{"formula": "InLaS2", "sg": "P63/mmc", "xc": "MACE-MPA-0 (machine-learned potential)", "volume [Å³/atom]": 30}
{"formula": "TiWSi3C5", "sg": "P3m1", "case": "-1.6% uniaxial deformation along [11-20]", "xc": "hybrid DFT (HSE06)", "volume [Å³/atom]": 11}
{"formula": "B5N4As", "sg": "I-4m2", "xc": "SOGGA", "volume [Å³/atom]": 7}
{"formula": "NiAs-type SnIr", "case": "biaxial ε_∥ = +1.5%, (11-20) plane", "lab value": "unstrained SnIr (P63/mmc): volume 19.05 Å³/atom (diffraction)", "xc": "MACE-MPA-0 (machine-learned potential)", "volume [Å³/atom]": 20}
{"formula": "Ni2ZrSi2", "sg": "I4/mmm", "case": "biaxial ε_∥ = -1.5%, (110) plane", "lab value": "unstrained Ni2ZrSi2 (I4/mmm): volume 13.61 Å³/atom (diffraction)", "xc": "DFT (r2SCAN)", "volume [Å³/atom]": 13}
{"formula": "Al4PtIr3", "sg": "Pmmm", "xc": "N12", "volume [Å³/atom]": 14}
{"formula": "Ga5N2As3", "sg": "R3m", "case": "at p = 3 GPa", "xc": "PBE0+SOC", "volume [Å³/atom]": 17}
{"formula": "VCu3", "sg": "Pm-3m", "xc": "rSCAN", "volume [Å³/atom]": 13}
{"formula": "HfZr3STe7", "sg": "P3m1", "xc": "rVV10", "volume [Å³/atom]": 30}
{"formula": "WCaSe4", "sg": "I41/a", "xc": "DFT (PBEsol)", "volume [Å³/atom]": 27}
{"formula": "Pt3CaB", "sg": "P4mm", "xc": "r2SCAN+D3(BJ)-ATM", "volume [Å³/atom]": 16}
{"formula": "Zn3MgO4", "sg": "P-4m2", "xc": "DFT (r2SCAN)", "volume [Å³/atom]": 12}
{"formula": "In2NP", "sg": "P3m1", "case": "biaxial ε_∥ = -1.5%, (0001) plane", "xc": "SevenNet-0+D3(BJ) (machine-learned potential)", "volume [Å³/atom]": 20}
{"formula": "In2Sc4CN", "sg": "P-3m1", "xc": "PET-MAD-S 1.6 (machine-learned potential)", "volume [Å³/atom]": 18}
{"formula": "CaCuO2", "sg": "P4/mmm", "case": "+2% biaxial strain in the (100) plane", "xc": "SOGGA", "volume [Å³/atom]": 12}
{"formula": "SrBe2As2", "sg": "P-3m1", "xc": "DFT (PBEsol)", "volume [Å³/atom]": 19}
{"formula": "BeZnCd2Se4", "sg": "P-42m", "xc": "DFT (r2SCAN)", "volume [Å³/atom]": 24}
{"formula": "SnPbS2", "sg": "P63mc", "xc": "rVV10", "remark": "doubtful: it relaxed to a cell whose proportions differ from the given one's by over 8%", "volume [Å³/atom]": 31}
{"formula": "InZr4O2S", "sg": "P-6m2", "xc": "DFT (r2SCAN)", "volume [Å³/atom]": 16}
{"formula": "AgCu5Pt2La4", "sg": "Fmm2", "xc": "DFT (PBEsol)", "volume [Å³/atom]": 21}
{"formula": "CuRhZrSc", "sg": "F-43m", "case": "biaxial ε_∥ = +1.5%, (001) plane", "xc": "hybrid DFT (HSE06)", "volume [Å³/atom]": 18}
{"formula": "W2C3", "sg": "P63/mmc", "xc": "HSE06+D3(BJ)", "volume [Å³/atom]": 9}
{"formula": "HfTaWMo", "sg": "Pmmm", "xc": "DFT (r2SCAN)", "volume [Å³/atom]": 17}
{"formula": "MgNa2SiSe4", "sg": "I-42m", "xc": "DFT (r2SCAN)", "volume [Å³/atom]": 23}